{"formula": "Cd₃Hg₂S₄Se", "sg": "R3m", "xc": "HSE06", "theoretical band gap [eV]": 0.81}
{"formula": "W3MoSe4Te4", "sg": "P3m1", "xc": "HSE06@PBE", "theoretical band gap [eV]": 0.73}
{"formula": "Co₂FePt", "sg": "P2/m", "case": "shear strain of +1.12% between the [010] and [100] directions", "xc": "PBEsol", "theoretical band gap [eV]": 0.00}
{"formula": "GeSi₅", "sg": "Imm2", "case": "P = 4 GPa", "xc": "r2SCAN", "theoretical band gap [eV]": 0.69}
{"formula": "AlAsGaN", "sg": "Cm", "xc": "PBEsol+D3(BJ)", "theoretical band gap [eV]": 0.00}
{"formula": "GeSi", "sg": "I4̄m2", "xc": "PBE+SOC", "theoretical band gap [eV]": 0.00, "expt.": "Si0.5Ge0.5 (alloy, amorphous): optical gap 1.45 eV (film, hydrogenated a-Si,Ge:H, about 50 at.% Ge, glow discharge, Tauc plot)"}
{"formula": "AlNi", "sg": "P4/mmm", "case": "fixed AlCu cell", "xc": "PBEsol", "theoretical band gap [eV]": 0.00, "expt.": "unstrained AlNi (CsCl structure, Pm-3m): band gap 0 eV (metallic, no gap)"}
{"formula": "AlN₆Sc₂Y₃", "sg": "Cm", "case": "-0.8% (100) biaxial strain", "xc": "r2SCAN", "theoretical band gap [eV]": 0.72}
{"formula": "lead zirconate", "sg": "P4mm", "xc": "revPBE", "theoretical band gap [eV]": 2.32}
{"formula": "barium selenide", "sg": "Fm3̄m", "case": "fixed BaS cell", "xc": "PW91", "theoretical band gap [eV]": 1.76, "expt.": "unstrained BaSe (Fm-3m): band gap 3.6 eV"}
{"formula": "Cs2RbAsBr6", "sg": "Fm-3m", "case": "+1% biaxial strain in the (001) plane", "xc": "PBE", "theoretical band gap [eV]": 2.88}
{"formula": "CdCu₂O₄Sn", "sg": "P3̄m1", "case": "+1.5% (0001) biaxial strain", "xc": "PBEsol", "theoretical band gap [eV]": 0.00}
{"formula": "PtSnWSe6", "sg": "P3m1", "xc": "PBEsol", "theoretical band gap [eV]": 0.00}
{"formula": "Mo₃Si₈W", "sg": "C2/m", "case": "+0.8% (001) biaxial strain", "xc": "r2SCAN", "theoretical band gap [eV]": 0.00}
{"formula": "La2LuAlO6", "sg": "C2/m", "case": "-1.6% uniaxial strain along [001]", "xc": "HSE06@PBE", "theoretical band gap [eV]": 5.99}
{"formula": "Al₂As₃In", "sg": "P3m1", "case": "-2% (0001) biaxial strain", "xc": "PBEsol0", "theoretical band gap [eV]": 2.20}
{"formula": "GeSi₇Sn₂", "sg": "R3m", "case": "-3% (0001) biaxial strain", "xc": "rev-vdW-DF2", "theoretical band gap [eV]": 0.00}
{"formula": "AlB₂GaN₄", "sg": "Cm", "xc": "GW (G₀W₀@PBE)", "theoretical band gap [eV]": 5.42}
{"formula": "wurtzite indium arsenide", "sg": "P6₃mc", "xc": "HSE06", "theoretical band gap [eV]": 0.28, "expt.": "InAs (wurtzite, P63mc): band gap 0.44 eV (nanostructure, 300 K, polarized photocurrent spectroscopy)"}
{"formula": "Ge₂NbSi₂W", "sg": "Cm", "case": "ε_biax = +2% in the (001) plane, all other strains zero", "xc": "PBE+SOC", "theoretical band gap [eV]": 0.00}
{"formula": "As₂Br₃Ca₆Cl₃", "sg": "P4̄m2", "xc": "PBE0", "theoretical band gap [eV]": 3.26}
{"formula": "BN₂Sb", "sg": "Cm", "case": "P = 12 GPa", "xc": "LDA", "theoretical band gap [eV]": 0.00}
{"formula": "GaNbO₆Sr₂", "sg": "P4/mmm", "case": "shear strain of +2.4% between the [100] and [001] directions", "xc": "HSE06@PBE", "theoretical band gap [eV]": 2.83, "expt.": "unstrained GaNbO6Sr2 (I4/m): band gap 3.8 eV (powder, diffuse reflectance)"}
{"formula": "Ga2BP3", "sg": "Cc", "xc": "LDA", "theoretical band gap [eV]": 0.95}